crystal & symmetry & case & method & result & experimental value \\
\hline
tetragonal Ru$_{6}$Ag$_{5}$Zn$_{2}$Al$_{2}$Ge$_{3}$ & #123 & - & DFT-r2SCAN & magnetic moment 0.00 μ_B/atom & - \\
orthorhombic Sr$_{2}$NiO$_{3}$ & #71 & - & DFT-r2SCAN & magnetic moment 0.00 μ_B/atom & - \\
TlSc3Te5 & C2/m & (40-3) surface & DFT-r2SCAN & γ$_{surf}$ 0.35 J/m2 & - \\
ZrSiO4 & I41/amd & - & r2SCAN, from the elastic constants & polycrystalline P-wave velocity V$_{P}$ 8.92 km s⁻¹; S-wave velocity V$_{S}$ of the polycrystalline aggregate 4.79 km s⁻¹; Debye characteristic temperature from elastic data 708 K & longitudinal speed of sound 8.935 km/s (zircon, single crystal, 298 K, Hill average from single-crystal elastic constants, ultrasonic pulse), transverse speed of sound 4.828 km/s (zircon, single crystal, 298 K, Hill average from single-crystal elastic constants, ultrasonic pulse), Debye temperature 718 K (single crystal, from elastic constants, mean sound speed from measured single-crystal elastic constants) \\
HfGeS4 & C2/m & - & DFT-HSE06 & calculated band gap E$_{g}$ 2.14 eV & - \\
Be2GeO4 & I-4 & - & DFT-r2SCAN & average volume per atom 9.1 Å³/atom & - \\
orthorhombic FeNi$_{8}$ & #65 & - & DFT-r2SCAN & average volume per atom 10.7 Å³/atom & - \\
monoclinic Mg$_{2}$B$_{2}$O$_{5}$ & - & - & DFT-HSE06 & calculated band gap E$_{g}$ 7.25 eV & - \\
(101) tetragonal Fe$_{2}$NiPd surface & #123 & - & DFT-r2SCAN & E$_{vac}$ − E$_{F}$ 4.40 eV & - \\
rhombohedral YInN$_{2}$ & #166 & temperature: 600, bands: hse06, carriers: holes, doping: 19 & strained cells' levels (r2SCAN, without spin-orbit coupling) & hole deformation potential 2.4 eV & - \\
orthorhombic CaY$_{2}$Te$_{3}$ & #71 & - & r2SCAN+rVV10 & formation energy from the elements -1.65 eV/atom & - \\
cubic Lu$_{3}$Au$_{3}$Sb$_{4}$ & #220 & - & DFT-r2SCAN & magnetic moment 0.00 μ_B/atom & - \\